DFT results

Crystal  Space group  Case  expt.  Functional  Remark  Result
AgCd2InSe2S2  No. 8  neutral vacant selenium site  -  r2SCAN+rVV10  -  change in net spin moment caused by a single vacancy 0.00 μ_B
CaZn15V16O48  No. 1  -  -  HSE06 hybrid DFT  -  E_f -2.19 eV per atom
Heusler Co2TiSi  -  -  -  r2SCAN meta-GGA  -  bulk modulus B_0 218 GPa
η-Mo3Mn3C  -  -  -  r2SCAN meta-GGA  -  shear modulus G 125 GPa; elastic modulus (E) 305 GPa
MnSn2O6  No. 60  -  -  r2SCAN+U+rVV10  -  theoretical E_g (direct) 2.07 eV; theoretical E_g (with SOC) 2.07 eV
Gd2SCl4  No. 15  -  -  r2SCAN+U ΔSCF, scaled to measurement  -  estimated E_abs (Ce³⁺, lowest 4f→5d) 3.38 eV
LuIn8Ga16Al7O48  C2  -  -  r2SCANh  -  theoretical E_g (with SOC) 3.61 eV; mass per unit volume 5.91 g/cm^3; energy relative to competing phases 48 meV/atom
Ag2HgSnTe2Se2(203)  No. 1  -  -  HSE06, as a correction to r2SCAN+rVV10  a learned potential puts a cut that couldn't be used 0.09 J/m² lower  HSE06 ionization potential of the most stable surface 5.54 eV; EA (HSE06) 4.92 eV
Fe2Co3Ga  P-3m1  -  -  r2SCAN meta-GGA  -  shear modulus G 112 GPa; elastic modulus (E) 286 GPa
chalcopyrite MgSiP2  -  bands: hse06, direction: fastest, kelvin: 300, field: 100, length: 50  -  ensemble Monte Carlo (on r2SCAN's valleys corrected by HSE06)  -  μ_e along the field (Monte Carlo) 520 cm²/Vs
HfTaRe  No. 74  -  -  r2SCAN meta-GGA  -  mass per unit volume 16.39 g/cm^3; energy relative to competing phases -40 meV/atom; cohesive energy E_c 7.68 eV per atom; density of states at the Fermi level 0.39 per eV per atom
Na4MgSi2Se6  C2  -  band gap = 2.85 eV (monoclinic)  HSE06 hybrid DFT  -  theoretical band gap 3.75 eV
Sc5Sb2Se  No. 62  -  -  r2SCAN+rVV10  -  bulk modulus B_0 85 GPa
Nb2CrB2  No. 127  -  -  DFT (PBEsol)  -  bulk modulus B_0 279 GPa
Er2GaAl3(10-14)  No. 166  -  -  r2SCAN meta-GGA  -  specific surface energy 1.41 J/m2
Bi3CoNb12O36  P1  (100) surface  -  r2SCAN meta-GGA  -  specific surface energy 0.67 J/m2
pyrochlore Sc2Ge2O7  -  -  -  HSE06 hybrid DFT  -  minimum direct CB1–CB2 splitting near the CBM (HSE06, up to 5 eV) 0.00 eV
Rb3Bi2I6Br3  No. 14  tellurium dopant on an iodine site  -  r2SCAN+rVV10, against HSE06's band edges  -  deepest defect transition level, from the nearer of the VBM and CBM 1.38 eV; donor level below the CBM 2.08 eV; depth of the impurity acceptor level above the top of the valence band 1.38 eV
Zn16ZrTi7O32(22-1)  No. 12  -  -  r2SCAN meta-GGA  may be polar  specific surface energy 1.44 J/m2
Zr4Co2N  No. 227  -  -  r2SCAN meta-GGA  -  shear modulus G 81 GPa; elastic modulus (E) 206 GPa
spinel CoCr2O4  Fd-3m  -  -  r2SCAN+U  -  energy gain of the most stable spin configuration, collinear or otherwise, over ferromagnetic alignment 50 meV per magnetic atom
Ba9Y2Si6O24  R-3  -  -  r2SCAN+rVV10  -  net spin moment 0.00 μ_B/atom
CuSc8Al7F48(101)  No. 2  -  -  r2SCAN meta-GGA  -  specific surface energy 0.80 J/m2
Ag2CdGeTe2Se2  No. 5  -  -  r2SCAN+rVV10  -  atomic volume 28.8 Å3/atom
Sc4Mg3  No. 139  -  -  r2SCAN+rVV10  -  E_f -0.04 eV per atom
LiAg7Rh8S16  Cm  -  -  r2SCANh  -  theoretical band gap 1.58 eV
Ca2Mn3O8  C2/m  (31-1) surface  -  r2SCAN meta-GGA  -  IP 5.76 eV
SrAg4In8  I4/mmm  -  -  r2SCAN meta-GGA  -  shear modulus G 17 GPa; elastic modulus (E) 48 GPa
Ca16AlMo15O48  No. 2  -  -  r2SCAN+U  the magnetic order is undecided  maximum local moment m_max 1.11 μ_B; magnetisation μ_0M 0.04 T
CaMg40Zn7N32  No. 44  -  -  r2SCANh  -  E_f -0.70 eV per atom
Bi4Sb2S9  No. 15  -  -  r2SCAN+rVV10  -  mass per unit volume 5.46 g/cm^3; energy relative to competing phases 75 meV/atom; cohesive energy E_c 3.23 eV per atom
CaGe2O5  No. 55  -  CaGe2O5 (P1): volume = 11.28 Å³/atom (diffraction)  HSE06 hybrid DFT  -  atomic volume 10.9 Å3/atom